DFT results

formula & symmetry & method & remark & mean atomic volume [Å^3/atom] & experiment \\
\hline
BaMg3 & Fm-3m & r²SCAN & - & 31 & - \\
Pt2AgCu4 intermetallic & R3m & PBEsol & - & 13 & - \\
Hf8InGa3C4 (hafnium indium gallium carbide) & Imm2 & PBEsol & - & 16 & - \\
SrLa2SnO6 (strontium lanthanum tin oxide) & P21/c & PBEsol & - & 15 & - \\
Y3Sc3P2As3Sb & Cm & HSE06 & - & 23 & - \\
Hf6CrSnPb intermetallic & P-6 & r²SCAN & - & 21 & - \\
Ti3RhPt2 intermetallic & P4/mmm & PBEsol & - & 15 & - \\
Mn2VS4 (manganese vanadium sulfide) & C2/m & SevenNet-l3i5 (machine-learned potential) & - & 17 & - \\
Pd2Cu7 intermetallic & P-31m & PBEsol & - & 12 & - \\
FeCoPd2P2 (iron cobalt palladium phosphide) & P-4m2 & HSE06 & - & 12 & - \\
AgSnCrSe3 (silver tin chromium selenide) & Cmcm & r²SCAN & - & 24 & - \\
Rb2LiRhBr6 (rubidium lithium rhodium bromide) & P-3m1 & r²SCAN+rVV10 & - & 29 & - \\
calcite lutetium orthoborate & R-3c & r²SCAN & - & 11 & volume 11.31 Å³/atom (diffraction) \\
Rh7Co2 & P-31m & r²SCAN+rVV10 & not the ground state & 13 & - \\
RaAg2SiS4 & I222 & r²SCAN & - & 24 & - \\
Ba2RuAlO6 (barium ruthenium aluminum oxide) & Fm-3m & PBEsol & not the ground state & 12 & - \\